DFT results

compound, space group, measured, method, result
zinc-blende ZnS, -, "shear modulus = 31.2 GPa (β), Young's modulus = 74.5 GPa (Cleartran), Poisson's ratio = 0.318 (isotropic average of measured elastic constants), C11 = 98.1 GPa (zinc blende), C12 = 64.4 GPa (zincblende, single crystal, 298 K)", SCAN, shear modulus (isotropic average) 36.5 GPa; E (polycrystalline average) 95.6 GPa; isotropic Poisson's ratio 0.308; stiffness matrix element C11 114 GPa; stiffness matrix element C12 68.0 GPa; stiffness matrix element C13 68.0 GPa
6H-Ba3ZnSb2O9, -, -, r2SCAN+D3, optical permittivity ε_opt 3.96
KAsSe2, #9, -, RPBE, length of lattice vector a 8.162 Å; lattice parameter b 11.972 Å; unit-cell edge length c 13.151 Å; crystallographic angle β 106.64 deg
LiGaO2, #33, -, PBE, compression modulus 85 GPa